Calculated properties

We ran TM on trigonal TiSnTe4 (space group P3m1) (+1.5% biaxial strain parallel to (0001), zero out-of-plane strain) and found that its electronic DOS in a window of about ±0.2 eV centered on the Fermi energy is 0.490 states/eV per atom. Measurements on K3OI (Pm-3m) find a volume of 29.49 Å³/atom (diffraction). When antiperovskite K3OI is calculated with MACE-MPA-0 (machine-learned potential), the cell volume per atom is 32 Å³ per atom. We ran PBEsol on tetragonal MgTiRu2 (space group P4/mmm) (lattice fixed to that of MgVRu2) and found that its calculated E_gap is 0.0 eV. Experiment gives GdVO4 (I41/amd) a volume of 13.86 Å³/atom (293 K, diffraction). We ran CHGNet 0.3.0 (machine-learned potential) on tetragonal gadolinium vanadate (space group P4/nbm) and found that its cell volume per atom is 12 Å³ per atom. We ran r2SCAN on GeSi4C (space group Imm2) and found that its ΔH_f is 0.3 eV per atom. When monoclinic Sc2SiSe (space group C2/m) is calculated with PBEsol, the cell volume per atom is 20 Å³ per atom. When GeCl4 (space group I-42m) is calculated with r2SCAN (remark: doubtful: it includes the strain energy of another functional's geometry), the ΔH_f is -1.1 eV per atom. Experiment gives unstrained ZnS (phase not stated) a band gap of 3.66 eV (300 K, direct). We ran HSE12s on 15R-zinc sulfide (under uniaxial strain of +2.4% in the [11-20] direction) and found that its calculated E_gap is 3.5 eV. We ran r2SCAN on MgCd3SeTe3 (space group Pmm2) (-2% uniaxial strain along [010]) and found that its cell volume per atom is 33 Å³ per atom. When hexagonal Rb2AgAuTe2 (space group P-6m2) (lattice fixed to that of K2AgAuTe2) is calculated with optB88-vdW, the wavenumber of the lowest-lying optical phonon at the Brillouin zone centre (negative if imaginary) is 37.55 cm-1. We ran r2SCAN on monoclinic Rb2I2BrCl (space group Cm) ([001]–[010] shear strain: +3.38%) (remark: without LO-TO splitting) and found that its highest-frequency Γ mode without LO–TO splitting is 183 cm-1. Experimentally, unstrained NiMn (Pm-3m) has a volume of 13.23 Å³/atom (diffraction). We ran r2SCAN on B2 NiMn (space group Pm-3m) (under uniaxial strain of +1.5% in the [111] direction) and found that its cell volume per atom is 13 Å³ per atom. When rhombohedral Cd2Mg2SeTe3 (space group R3m) is calculated with PET-OMAD-S (machine-learned potential), the cell volume per atom is 32 Å³ per atom. Experimentally, unstrained SiO2 (P42/mnm) has an optical gap of 8.75 eV (single crystal, 290 K, optical absorption threshold). We ran PBEsol+D3(BJ) on orthorhombic tridymite (silica) (space group C2221) (+1% biaxial strain parallel to (001), zero out-of-plane strain) and found that its calculated minimum vertical band gap is 5.626 eV. We ran PBEsol on rhombohedral Ba6MgZnSe8 (space group R32) and found that its wavenumber of the lowest-lying optical phonon at the Brillouin zone centre (negative if imaginary) is 38.47 cm-1, its mean clamped-ion dielectric constant is 5.803 and its directionally averaged long-wavelength refractive index is 2.409. When orthorhombic MoW3Ir2Cu2 (space group C222) is calculated with vdW-DF-C09 (remark: doubtful: it includes the strain energy of another functional's geometry), the energy of mixing ΔE_mix (reference states: W2IrCu and Mo2IrCu, both in space group I4/mmm) is -3.760 meV/atom. We ran optB88-vdW on Sc4Bi2AsTe (space group Cmmm) and found that its electronic DOS in a window of about ±0.2 eV centered on the Fermi energy is 0.397 states/eV per atom. When cubic Rb4Ta3NbO12 (space group Im-3m) is calculated with r²SCAN+D3(BJ) (remark: doubtful), the harmonic mean of the directional hole effective masses is 1.444 m_0. When Pb2AlNbO6 (space group Pmm2) is calculated with PBEsol, the wavenumber of the lowest-lying optical phonon at the Brillouin zone centre (negative if imaginary) is 24.37 cm-1, the mean clamped-ion dielectric constant is 6.956 and the directionally averaged long-wavelength refractive index is 2.638. We ran PBEsol on cubic MnCoNiCd (space group F-43m) and found that its net spin moment is 1.1 μB per atom. We ran r2SCAN on cubic NaBaYWO6 (space group F-43m) and found that its unit cell dimension a is 8.308 Å, its theoretical density is 6.128 g/cm^3 and its mean NN distance is 2.160 Å. We ran r²SCAN0+SOC on monoclinic CdHg3SSeTe2 (space group Cm) and found that its cell volume per atom is 30 Å³ per atom. When monoclinic W2NbMo5 (space group C2/m) is calculated with MACE-MPA-0 (machine-learned potential), the G_H is 118.2 GPa, the VRH Young's modulus is 314.8 GPa, the Voigt-Reuss-Hill Poisson ratio ν_VRH is 0.332, the longitudinal wave speed c_L in a polycrystal is 6.223 km s⁻¹, the aggregate shear-wave velocity V_S is 3.123 km s⁻¹ and the Debye temperature from elastic constants is 413.0 K. We ran rev-vdW-DF2 on monoclinic HgSn2ZnTe4 (space group C2/m) (remark: doubtful: it includes the strain energy of another functional's geometry) and found that its ΔH_f is -0.2 eV per atom. When monoclinic InAlPSb (space group Pm) is calculated with PBEsol, the K_0 is 59 GPa. When monoclinic VNi (space group P2/m) is calculated with HSE06 (remark: doubtful: the cells may differ in a second way, such as a distortion that only some of them made, so their differences needn't come from the stated change), the electronic DOS in a window of about ±0.4 eV centered on the Fermi energy is 0.591 states/eV per atom and the frequency of the highest optical mode at Γ in the computed cell is 290.4 cm-1. We ran rev-vdW-DF2 on monoclinic Zr2SSe3 (space group Pm) (remark: doubtful: it includes the strain energy of another functional's geometry) and found that its ΔH_f is -1.4 eV per atom. When rhombohedral Sr2AsCl (space group R-3m) (+2% biaxial strain parallel to (0001)) is calculated with PBEsol, the wavenumber of the lowest-lying optical phonon at the Brillouin zone centre (negative if imaginary) is 81.13 cm-1, the mean clamped-ion dielectric constant is 5.928 and the directionally averaged long-wavelength refractive index is 2.435. We ran r2SCAN on trigonal SrBiAsO6 (space group P312) (-1.2% biaxial strain parallel to (0001)) and found that its cell volume per atom is 14 Å³ per atom. We ran optB88-vdW on rhombohedral RbIF6 (space group R-3m) (remark: without LO-TO splitting) and found that its highest-frequency Γ mode without LO–TO splitting is 521 cm-1. We ran TASK on monoclinic Al4GeO8 (space group C2/m) (under uniaxial strain of +1% in the [100] direction) and found that its calculated minimum vertical band gap is 6.138 eV. We ran r²SCAN+rVV10 on C15b Laves phase MgCu4Sn (+2% biaxial strain parallel to (001)) and found that its electronic DOS in a window of about ±0.2 eV centered on the Fermi energy is 0.147 states/eV per atom, its energy relative to the unstrained structure is 7.110 meV/atom and its average in-plane stress (tensile positive) is 3.874 GPa.